Calculated properties

Within r2SCAN, Fe5Pt [Cmmm] is found to have a magnetic moment per atom of 2.45 Bohr magnetons per atom.
Within r2SCAN+SOC, cubic perovskite SrFeO3 (under uniaxial strain of +1.5% in the [001] direction) is found to have a magnetic moment per atom of 0.78 Bohr magnetons per atom. In experiments on unstrained SrFeO3 (Pm-3m), the saturation moment per atom is 0.7 μB (in a saturating field, 4 K, pulsed-field magnetization along [111]).
MoTeS4 [P2/m] (+3% biaxial strain in the (100) plane, other dimensions held) was studied in r2SCAN, where its magnetic moment per atom equals 0.33 Bohr magnetons per atom.
Within PBEsol, MoNi3 [R-3m, rhombohedral] is found to have a magnetic moment per atom of 0.23 Bohr magnetons per atom.
Mn2CoAl [P4mm, tetragonal] was studied in HSE06 (remark: doubtful: it relaxed to a cell whose proportions differ from the given one's by over 8%), where its magnetic moment per atom equals 2.49 Bohr magnetons per atom. Experiment gives Mn2CoAl (F-43m) a saturation moment per atom of 0.4875 μB (polycrystal, 5 K, SQUID).
Cr3Al [Fm-3m, cubic] was studied in r2SCAN (remark: doubtful), where its magnetic moment per atom equals 0.75 Bohr magnetons per atom.
BaCrNiAs2 [I-4m2] (+2.4% biaxial strain in the (100) plane) was studied in r2SCAN+rVV10 (remark: doubtful), where its magnetic moment per atom equals 0.40 Bohr magnetons per atom.
Within PBEsol, Mn3CuN [P-4m2, tetragonal] (keeping the Mn3GaN lattice) is found to have a magnetic moment per atom of 0.00 Bohr magnetons per atom.
Within LDA+U, Mg3Mn2HgS6 [P3m1, trigonal] (remark: not the ground state) is found to have a magnetic moment per atom of 0.83 Bohr magnetons per atom.
WVSe2Te2 [P3m1, trigonal] was studied in LDA, where its magnetic moment per atom equals 0.13 Bohr magnetons per atom.
ScPdCoGa [F-43m] was studied in LAK (remark: not the ground state), where its magnetic moment per atom equals 0.29 Bohr magnetons per atom.
TiVS3Se [Cm] was studied in vdW-DF-cx+SOC, where its magnetic moment per atom equals 0.16 Bohr magnetons per atom.
Mn5Si [Cmmm, orthorhombic] was studied in vdW-DF-cx, where its magnetic moment per atom equals 0.51 Bohr magnetons per atom.
Ba2LaRuO6 [R-3] was studied in HISS (remark: not the ground state), where its magnetic moment per atom equals 0.30 Bohr magnetons per atom.
CrS2 [Pa-3, cubic] was studied in TM, where its magnetic moment per atom equals 0.69 Bohr magnetons per atom.
Within LDA, BaMn2As2O [P4/mmm, tetragonal] is found to have a magnetic moment per atom of 0.00 Bohr magnetons per atom.
Within HISS, ZnCrF6 [R-3] (-1.2% uniaxial strain along [0001]) is found to have a magnetic moment per atom of 0.25 Bohr magnetons per atom.
Within AM05, MnFe2Si [Fm-3m, cubic] is found to have a magnetic moment per atom of 0.75 Bohr magnetons per atom. Measurements on it find a saturation moment per atom of 0.6 μB (L2_1, 5 K, bulk, prepared at 900 C).
Sc3Co2Pd [P4/mmm, tetragonal] was studied in PBEsol, where its magnetic moment per atom equals 0.07 Bohr magnetons per atom.
YVOSe2 [C2/m] (at 2.5 GPa) was studied in r2SCAN, where its magnetic moment per atom equals 0.40 Bohr magnetons per atom.
Within r2SCAN, CoAuCu [P3m1, trigonal] (ε_biax = +1% in the (11-20) plane) is found to have a magnetic moment per atom of 0.65 Bohr magnetons per atom.
Na2MnSnBr6 [R3, rhombohedral] was studied in HISS, where its magnetic moment per atom equals 0.50 Bohr magnetons per atom.
MgVI4 [R-3m] (+3.6% uniaxial strain along [11-20]) was studied in rVV10, where its magnetic moment per atom equals 0.50 Bohr magnetons per atom.
Within WC, CoMoN2 [P63/mmc, hexagonal] (keeping the CdMoN2 lattice) is found to have a magnetic moment per atom of 0.72 Bohr magnetons per atom.